r²SCAN run on monoclinic TiRh2Al5 (P2/m) finished: average of the 12 shortest interatomic distances from the Rh site = 2.747 Å
r²SCAN run on cubic Cr4AgZnSe8 (F-43m) finished: ΔEf = -0.75 eV atom⁻¹
PBEsol+DMFT run on VGe2 (P6222) finished: theoretical energy gap = 0.00 eV
PET-OMat-S (machine-learned potential) run on monoclinic Sr2HfSe4 (P2_1/m) finished: volume = 31.5 Å³ per atom
r²SCAN run on B19 TiPd, +1% uniaxial strain along [001] finished: length of lattice vector a = 4.540 Å, lattice parameter b = 2.774 Å, c lattice constant = 4.924 Å, theoretical density = 8.264 g cm⁻³, mean nearest-neighbour (NN) spacing = 2.714 Å, minimum first-shell coordination distance d_min of Ti = 2.714 Å; vs experimental value: TiPd (Pmma): a = 4.55 Å (powder, X-ray diffraction, on the paper's own axes)
HSE run on orthorhombic NbV2Si (Ama2), +1% biaxial strain in the (100) plane finished: theoretical energy gap = 0.00 eV
rev-vdW-DF2 run on Hf2ZrSe4Te2 (Cm), at 8 GPa finished: theoretical energy gap = 0.00 eV
HLE16 run on cubic KRbU2O6 (Fm-3m), +3% uniaxial strain along [111] finished: net magnetic moment μ = 0.20 Bohr magnetons per atom